At the MACE-MPA-0 (machine-learned potential) level, AgCuAl2 (R3m) shows a V/N of 16 A^3/atom. According to r²SCAN+D4, 3R-LaCuO2 has a V/N of 18 A^3/atom. Experimentally, it has a volume of 18.10 Å³/atom (diffraction). According to DFT-LDA, arsenic nitride (Cmc2_1) has a V/N of 14 A^3/atom. According to DFT (PBEsol), Pt2Ni (P-3m1) has a V/N of 14 A^3/atom. At the CHGNet 0.3.0 (machine-learned potential) level, TiSiGe (F222) shows a V/N of 15 A^3/atom. According to DFT (PBEsol), Hf2TiC3 (I4/mmm) has a V/N of 12 A^3/atom. According to PET-MAD-S 1.6 (machine-learned potential), Ba5Al9 (R-3m) has a V/N of 28 A^3/atom. At the WC level, Na2ZnHgH6 (Fm-3m) shows a V/N of 11 A^3/atom. At the rev-vdW-DF2 level, Fe2VSe4 (C2/m) shows a V/N of 19 A^3/atom. At the SevenNet-0 (machine-learned potential) level, ZnCuAl4O8 (F-43m) shows a V/N of 10 A^3/atom. According to rigid-ion Morse (force field), ordered Sn0.25Ge0.75O2 (C222) has a V/N of 11 A^3/atom. At the DFT-LDA level, PtCu (P4mm) shows a V/N of 13 A^3/atom. According to DFT (PBEsol), cubic boron arsenide (F-43m) has a V/N of 14 A^3/atom. Measurements on BAs (F-43m) find a volume of 13.63 Å³/atom (diffraction). According to PET-MAD-S 1.6 (machine-learned potential), HfZrTiN3 (Imm2) has a V/N of 11 A^3/atom. According to SevenNet-l3i5 (machine-learned potential), Ba5CdO6 (Pmmm) has a V/N of 21 A^3/atom. According to PBE+D3(BJ), Au3Cu3In2Sn (P3m1) has a V/N of 18 A^3/atom. According to DFT (PBEsol), Al2SbP (P-4m2) has a V/N of 25 A^3/atom. At the PET-MAD-S 1.6 (machine-learned potential) level, Ba2SrSc2S6 (I4mm) shows a V/N of 27 A^3/atom. According to MACE-MPA-0 (machine-learned potential), Fe6PtGe (P4/mmm) has a V/N of 13 A^3/atom. According to r²SCAN+D3(BJ), ordered W0.5Mo0.5O2 (Cm) has a V/N of 11 A^3/atom. At the DFT (PBEsol) level, CuIn4 (Ccce) shows a V/N of 23 A^3/atom. According to DFT (PBE), WRuSi (P-62m) has a V/N of 14 A^3/atom. According to DFT (PBE), CaFI (P63/mmc) has a V/N of 38 A^3/atom. At the r²SCAN+rVV10 level, ordered WTe1.5S0.5 (Cm) shows a V/N of 25 A^3/atom.